| Formula | Space group | System | measured | Method | Remark | Result |
|---|---|---|---|---|---|---|
| TaW3S6Te2 | P3m1 | uniaxial strain ∥ [1-100]: +1.5% | - | PBE+D3(BJ) | doubtful | DOS within ~0.4 eV of E_F 0.248 states/eV per atom |
| Zn2SnGeO6 | R3 | - | - | GGA-PBE | - | theoretical minimum vertical band gap 1.355 eV |
| YP | Fm-3m | - | band gap = 1.0 eV | optB86b-vdW | - | theoretical bandgap 0.0 eV |
| Sb2OTe2 | P4/nmm | - | - | PBE+D3(BJ) | - | enthalpy of formation -0.4 eV per atom |
| Sr3FeWO7 | I4mm | - | - | TPSS | doubtful | DOS within ~0.4 eV of E_F 0.321 states/eV per atom; spin polarization ratio near the Fermi energy -47.61 % |
| ordered Hf0.5Zr0.5O2 | I41/a | under biaxial strain of +3% in the (001) plane | - | PET-OMat-S (machine-learned potential) | - | V/N 12 Å³/atom |
| YIn4N5 | I4/m | under biaxial strain of +0.75% in the (001) plane | - | GGA-PBEsol | - | conduction-band effective mass 0.10 mₑ |
| Ca3PbF8 | Pm-3m | - | - | PBEsol+D3 | - | m_h* (harmonic average over directions) 2.165 mₑ; G_VRH 39.19 GPa; Young's modulus (Voigt–Reuss–Hill average) 103.0 GPa; C11 156.0 GPa; C12 60.66 GPa |
| gamma-P3N5 | - | under biaxial strain of -2.4% in the (001) plane | - | revTPSS | - | conduction-band effective mass 0.95 mₑ |
| Mg4HfSiO8 | C2/m | - | - | r²SCAN | - | theoretical minimum vertical band gap 4.160 eV |
| Zr3Si3N8 | P-6 | same cell size and shape as Ti3Si3N8 | - | RPBE | - | theoretical minimum vertical band gap 1.448 eV |
| hexagonal close-packed Ta | - | - | Ta (P-421m): volume = 18.41 Å³/atom (diffraction) | r²SCAN | - | V/N 18 Å³/atom |
| HfZrSe2Te2 | P-3m1 | under biaxial strain of +1.5% in the (0001) plane | - | rev-vdW-DF2 | - | V/N 28 Å³/atom |
| Cs3Cl2Br | Immm | uniaxial strain ∥ [100]: -2.4% | - | GGA-PBEsol | doubtful | m_h* (harmonic average over directions) 1.572 mₑ |
| Ni2Cu | I4/mmm | +2% biaxial strain in the (001) plane | - | GGA-PBEsol | - | a 2.518 Å; c-axis lattice parameter 10.23 Å; ρ 9.268 g/cc; average nearest-neighbor distance 2.440 Å; smallest first-neighbour distance of nickel 2.416 Å; maximum distance from Ni to its first-shell neighbors 2.518 Å |
| SnPbGeSi | Pmm2 | - | - | PW91 | - | DOS within ~0.4 eV of E_F 0.095 states/eV per atom |